Simulation summary

## TaRuRhAl [P4mm, #99]
PET-OMat-S (machine-learned potential) results
remark: without LO-TO splitting
highest Γ-point phonon frequency: 331 cm^-1

## trinickel silicide (Ni3Si) [Pm-3m, #221]
DFT (PBEsol) results
remark: without LO-TO splitting
highest Γ-point phonon frequency: 337 cm^-1

## YAg2In [Fm-3m, #225]
PET-OMAD-S (machine-learned potential) results
remark: without LO-TO splitting
highest Γ-point phonon frequency: 163 cm^-1

## fluorite-type PtGa2, +2.25% shear strain between [110] and [001]
DFT (PBEsol) results
remark: without LO-TO splitting
highest Γ-point phonon frequency: 171 cm^-1

## BAl2P2As [I-4m2, #119]
DFT (PBEsol) results
remark: without LO-TO splitting
highest Γ-point phonon frequency: 629 cm^-1

## ferroelectric sodium nitrite, -1% biaxial strain in the (010) plane
DFT (PBEsol) results
remark: without LO-TO splitting
highest Γ-point phonon frequency: 1345 cm^-1
measured: unstrained NaNO2 (ferroelectric, Imm2): highest zone-centre phonon = 1320 cm⁻¹ (298 K, nu1 internal mode, A1; only TO frequencies listed)

## CdIn2 [Fm-3m, #225]
DFT (LDA) results
remark: without LO-TO splitting
highest Γ-point phonon frequency: 126 cm^-1

## L12 TiZn3 [Pm-3m]
PET-OMat-S (machine-learned potential) results
remark: without LO-TO splitting
highest Γ-point phonon frequency: 251 cm^-1

## Al2BAs3 [P3m1, #156], +3.6% shear strain between [1-100] and [0001]
DFT (PBEsol) results
remark: without LO-TO splitting
highest Γ-point phonon frequency: 629 cm^-1

## KInSe2 [I4/mcm, #140]
PET-OMAD-S (machine-learned potential) results
remark: without LO-TO splitting
highest Γ-point phonon frequency: 228 cm^-1

## rock-salt lithium fluoride
PET-OMAD-S (machine-learned potential) results
remark: without LO-TO splitting
highest Γ-point phonon frequency: 288 cm^-1
measured: highest zone-centre phonon = 305.2 cm⁻¹

## stishovite (silica) [P42/mnm, #136], -1% uniaxial strain along [110]
DFT (PBEsol) results
remark: without LO-TO splitting
highest Γ-point phonon frequency: 939 cm^-1
measured: unstrained SiO2 (P42/mnm): highest zone-centre phonon = 966.2 cm⁻¹ (Raman)

## Ti2CuAl [I4/mmm, #139]
DFT (PBEsol) results
remark: without LO-TO splitting
highest Γ-point phonon frequency: 375 cm^-1

## hcp titanium, +1.6% biaxial strain in the (0001) plane
MEAM (force field) results
remark: without LO-TO splitting
highest Γ-point phonon frequency: 255 cm^-1

## cesium iodide (CsI) [Fm-3m, #225]
DFT (PBE) results
remark: without LO-TO splitting
highest Γ-point phonon frequency: 54 cm^-1
measured: CsI (Pm-3m): highest zone-centre phonon = 63.7 cm⁻¹ (give or take 1.7)

## B1 lead selenide, +1.5% uniaxial strain along [001]
DFT (PBEsol) results
remark: without LO-TO splitting
highest Γ-point phonon frequency: 55 cm^-1
measured: unstrained PbSe (Fm-3m): zone-centre TO phonon = 44 cm⁻¹ (300 K)